| crystal | space group | case | functional | volume [Å³ per atom] | experiment |
|---|---|---|---|---|---|
| ordered Au2SiTe0.5Se2.5 | Cm, monoclinic | - | HSE06 | 27.3 | - |
| F5FrKMn | Pmmm, orthorhombic | - | PBEsol | 19.5 | - |
| AgPt2 | I4/mmm, tetragonal | - | rMS-RPBEl | 15.6 | - |
| SnTa2Se4 | C2/m | - | PBEsol | 22.4 | - |
| Co2CuTi3 | P4/mmm, tetragonal | - | EAM (force field) | 14.4 | - |
| ordered ZnSn0.5Si0.5P2 | I-4, tetragonal | - | HSE06 | 20.9 | - |
| Al5AsN3P | R3m, rhombohedral | - | PBEsol | 14.0 | - |
| CrMoSi2C4 | P3m1 | - | PBEsol | 11.0 | - |
| GaSbSc2 | Cmcm, orthorhombic | uniaxial strain ε = -1.2% along [001] | r2SCAN | 22.7 | - |
| C4H12Al2B12Cl12 | P2_1/c, monoclinic | 3 GPa | rVV10 | 12.9 | C4H12Al2B12Cl12 (P21/c) at ambient pressure: volume = 15.47 Å³/atom (100 K, diffraction) |
| AsBiGa2 | I-42d, tetragonal | 1.5 GPa | SCAN | 26.2 | - |
| Al3BIn2N6 | R3, rhombohedral | - | r2SCAN | 11.6 | - |
| ordered Zn2SnTe1.5Se1.5 | C2/m, monoclinic | - | r2SCAN | 26.9 | - |
| SnTe2Zn | P6_3mc, hexagonal | - | rev-vdW-DF2 | 33.5 | - |
| FeHf3Ir2 | P4/mmm, tetragonal | -2.4% equibiaxial strain in (001) | SOGGA | 16.3 | - |
| GaIr3La2Si4 | P-4m2, tetragonal | 6 GPa | PBEsol | 17.0 | - |